Ni$_3$Fe in No. 59
functional: BLYP
remark: doubtful: it includes the strain energy of another functional's geometry
formation energy from the elements: -0.05 eV per atom

MoRe6Co in P-6m2
functional: PBE
remark: doubtful: the average over energy may be far from the value at the Fermi level itself, and can even change the other way
electronic DOS in a window of about ±0.2 eV centered on the Fermi energy: 0.843 states/eV per atom

ReMn$_2$Si in No. 225
functional: PBEsol
compression modulus: 310 GPa

W$_2$MoReS$_8$ in No. 187
functional: rev-vdW-DF2
formation energy from the elements: -0.84 eV per atom

tetrataenite (NiFe), (110)-plane biaxial strain: +3%, cell clamped out of plane
functional: PBEsol
net magnetization: 1.62 Bohr magnetons per atom
expt.: unstrained Fe0.5Ni0.5 (alloy, Fm-3m): saturation moment per atom 1.65 μB (magnetisation)

Cr3Si-type trimolybdenum silicide, +1.5% shear deformation between [110] and [001]
functional: PBEsol
mean distance to the closest neighbouring atom: 2.501 Å
minimum first-shell distance around Mo: 2.432 Å
first-shell Mo bond distance (max.): 2.999 Å

Mo$_4$MnFeB$_4$ in No. 83, +1% (001) biaxial strain
functional: PBEsol
lattice constant a: 5.780 Å
lattice parameter c: 3.113 Å
density: 8.586 g/cm³
mean distance to the closest neighbouring atom: 2.132 Å
minimum first-shell distance around Fe: 2.334 Å
first-shell Fe bond distance (max.): 2.334 Å

PbGeSi2O8 in Pm, on the lattice of WGeSi2O8
functional: PBE
mean distance to the closest neighbouring atom: 1.829 Å
average distance from the Pb site to its 6 nearest neighbors: 2.105 Å

Pb$_3$Ti$_2$O$_7$ in No. 139
functional: r2SCAN
density: 8.628 g/cm³
mean distance to the closest neighbouring atom: 2.129 Å
lattice constant a: 3.922 Å
lattice parameter c: 20.75 Å
average distance from the Ti site to its 6 nearest neighbors: 1.966 Å

Mo2SeTe3 in P3m1, +2.4% biaxial strain in the (0001) plane
functional: rev-vdW-DF2
lattice constant a: 3.559 Å
lattice parameter c: 13.63 Å
density: 7.260 g/cm³
mean distance to the closest neighbouring atom: 2.689 Å
minimum first-shell distance around Te: 2.734 Å
first-shell Te bond distance (max.): 2.746 Å

NiAuAg$_6$In$_4$ in No. 8, -2% (010) biaxial strain
functional: r2SCAN
electronic DOS in a window of about ±0.4 eV centered on the Fermi energy: 0.334 states/eV per atom
ΔE vs. the undeformed cell: 6.580 meV/atom
average in-plane stress (σ$_{xx}$ + σ$_{yy}$)/2 (tensile > 0): -3.082 GPa

boron nitride (BN) in No. 194, -1% (0001) biaxial strain
functional: rVV10
remark: doubtful
lattice parameter c: 6.679 Å
expt.: unstrained BN (hexagonal (layered), P63/mmc): a = 2.504, c = 6.661 Å

SnSi$_4$C$_2$Ge$_3$ in No. 8
functional: AM05
electronic DOS in a window of about ±0.2 eV centered on the Fermi energy: 0.063 states/eV per atom

Rh2Cu in I4/mcm
functional: LDA
electronic DOS in a window of about ±0.2 eV centered on the Fermi energy: 2.207 states/eV per atom
highest spin moment of any atom: 0.009 μ_B

Li4TiO4 in Cmcm, -0.5% uniaxial strain along [001]
functional: PBE+U
remark: doubtful: the k-points may have missed a band edge, or a crossing of bands
average electron effective mass: 2.20 m_0

ThY in No. 221
functional: SevenNet-0 (machine-learned potential)
formation energy from the elements: 0.13 eV per atom